First-principles data

Within DFT-r2SCAN, CoGeH₂Pu (Cmcm) is found to have an atomic volume of 11.7 Å³/atom.
LiPuSe₄Zr (Imma) was studied in r²SCAN+rVV10, where its atomic volume equals 26.8 Å³/atom.
Ag₂BaIn₄Pt (R3̄m) was studied in DFT-r2SCAN, where its atomic volume equals 24.7 Å³/atom.
Ti2MnCu (Fm-3m) was studied in DFT-r2SCAN, where its atomic volume equals 13.6 Å³/atom.
Within r²SCAN+rVV10, Cl₈K₂SnTi (P2/m) is found to have an atomic volume of 28.9 Å³/atom.
HgI₆In₂Th (R3) was studied in r²SCAN+rVV10, where its atomic volume equals 46.9 Å³/atom.
Within r²SCAN+rVV10, HgIn4Se3 (Pmn21) is found to have an atomic volume of 32.2 Å³/atom.
Within DFT-r2SCAN, V2IrSi (Immm) is found to have an atomic volume of 12.8 Å³/atom.
C6H7ClINO4 (P-1) was studied in r²SCAN+rVV10, where its atomic volume equals 11.2 Å³/atom. Experimentally, it has a volume of 11.91 Å³/atom (298 K, diffraction).
Ti₂Zr (Cmcm) was studied in DFT-r2SCAN, where its atomic volume equals 19.4 Å³/atom.
Within DFT-r2SCAN, Ga₃MgPd₄Sr₂ (P4̄m2) is found to have an atomic volume of 20.4 Å³/atom.
AlY₂Zn (P4/mmm) was studied in DFT-r2SCAN, where its atomic volume equals 23.0 Å³/atom.
Within DFT-r2SCAN, GaIn₂Ni₉ (P4/mmm) is found to have an atomic volume of 12.1 Å³/atom.
Within DFT-r2SCAN, AgIr₃O₉ (P2₁/m) is found to have an atomic volume of 11.5 Å³/atom.
Within DFT-r2SCAN, MnNi₆Zn (P4/mmm) is found to have an atomic volume of 11.1 Å³/atom.
Within r²SCAN+rVV10, Ca₃EuI₈ (R3̄m) is found to have an atomic volume of 41.3 Å³/atom.
O₇ReSi₂Yb (C2) was studied in DFT-r2SCAN, where its atomic volume equals 11.9 Å³/atom.
Pd₂Pt₃Ti (Cmmm) was studied in DFT-r2SCAN, where its atomic volume equals 15.0 Å³/atom.
CK₂N₄O₅ (P2₁/c) was studied in DFT-r2SCAN, where its atomic volume equals 13.8 Å³/atom.
Within r²SCAN+rVV10, BiHgN (C2/m) is found to have an atomic volume of 31.0 Å³/atom.
Within DFT-r2SCAN, ErNaO₆Si₂ (C2/c) is found to have an atomic volume of 12.3 Å³/atom.
Within DFT-r2SCAN, AlCu₄ScTiZn (P4/mmm) is found to have an atomic volume of 13.8 Å³/atom.
Th6Mn23-type Fe₂₃Y₆ was studied in DFT-r2SCAN, where its atomic volume equals 15.3 Å³/atom. As measured, Fe23Y6 (Fm-3m) has a volume of 15.35 Å³/atom (diffraction).
Au₂Cs₃KO (Immm) was studied in DFT-r2SCAN, where its atomic volume equals 39.4 Å³/atom.